DFT results

| compound | space group | system | functional | remark | volume [Å³ per atom] | experiment |
|---|---|---|---|---|---|---|
| monoclinic LaY3In4S12 | Pm | - | r2SCAN+SOC | - | 22.5 | - |
| monoclinic Sn2Bi2Te2S3 | Cm | - | HISS | - | 31.5 | - |
| Al4PAs3 | R3m | - | GFN1-xTB (tight binding) | - | 21.6 | - |
| BaAuSn3 | I4mm | - | optB86b-vdW | - | 28.5 | volume = 27.75 Å³/atom (293 K, diffraction) |
| trigonal Ru2NiAl3 | P-3m1 | at 5 GPa | HSE12s | - | 12.2 | - |
| K2TlPBr6 | R-3 | - | r²SCAN | - | 36.3 | - |
| orthorhombic VPd | Pmma | - | r²SCAN | - | 14.1 | - |
| rhombohedral In4BP5 | R3m | - | MS1 | - | 23.2 | - |
| monoclinic BiSbTe5 | Cm | under uniaxial strain of -3% in the [010] direction | r2SCAN+D3(BJ) | - | 37.4 | - |
| orthorhombic Sr2IrPtN2 | Pmmm | - | r2SCAN+SOC | - | 18.7 | - |
| orthorhombic RbZnAuS2 | Cmme | - | MACE-MPA-0 (machine-learned potential) | - | 27.2 | - |
| rhombohedral Ca2CoPt3 | R-3m | - | HISS | not the ground state | 18.3 | - |
| rhombohedral Ag2Pd3Sn2 | R3m | - | OFR2 | - | 17.9 | - |
| hexagonal BaSi2 | P6/mmm | - | DFT-LDA | - | 23.8 | volume = 26.87 Å³/atom (diffraction) |
| tetragonal WPtCu | P4/nmm | (110) plane strained biaxially by -1% | MACE-MPA-0 (machine-learned potential) | - | 14.6 | - |
| monoclinic Y3HfZr2P6 | C2/m | - | PET-MAD-S 1.6 (machine-learned potential) | - | 20.4 | - |
| tetragonal MgCuP | P4/nmm | - | GGA-PBEsol | - | 14.8 | - |
| Li2SrSiO4 | I-42m | - | SevenNet-l3i5 (machine-learned potential) | - | 11.5 | - |
| hexagonal Sc3Si5 | P-62m | - | GGA-PBEsol | - | 16.3 | - |
| rhombohedral MgHgZn2Te4 | R3m | - | PET-OMat-S (machine-learned potential) | - | 32.6 | - |
| TaMo6 | R-3m | +2% biaxial strain in the (0001) plane | GGA-PBEsol | - | 15.9 | - |
| tetragonal Ca3Sc2O6 | I4/mmm | - | HSE | - | 13.7 | - |
| monoclinic CoAgTe4 | P2/m | at 1.5 GPa | r²SCAN | - | 24.9 | - |
| CaAgAuIn | F-43m | - | r²SCAN | - | 21.3 | - |
| cubic Lu2Zr2Se7 | Fd-3m | - | SevenNet-l3i5 (machine-learned potential) | - | 26.9 | - |
| tetragonal TiGaAl | P4/nmm | - | vdW-DF-cx | - | 15.9 | - |
| L12 TaRh3 | Pm-3m | under uniaxial strain of -2.4% in the [110] direction | GGA-PBEsol | - | 14.0 | unstrained TaRh3 (Pm-3m): volume = 14.38 Å³/atom (diffraction) |
| 3R-Ta2CS2 | R-3m | - | r2SCAN+D3(BJ) | - | 15.8 | - |
| fluorite-type CoSi2 | Fm-3m | - | DFT-LDA | - | 12.3 | volume = 12.87 Å³/atom (diffraction) |
| rhombohedral SnZrF6 | R-3 | - | GGA-PBEsol | - | 21.3 | SnZrF6 (P2/c): volume = 13.83 Å³/atom (295 K, diffraction) |
| hexagonal Ti6ZnAs2 | P-62m | - | HSE | - | 15.9 | - |
| orthorhombic La2AlSi | Pmc21 | - | MACE-MPA-0 (machine-learned potential) | - | 27.1 | - |